How well do first-principles methods describe Ca2CO4 (Pnma)?

Volume: calculated: a learned potential, on a structure that the potential relaxed and DFT didn't, by a learned potential, on a structure that it relaxed and DFT didn't 13.3 Å³/atom | lab: 9.22 Å³/atom (diffraction)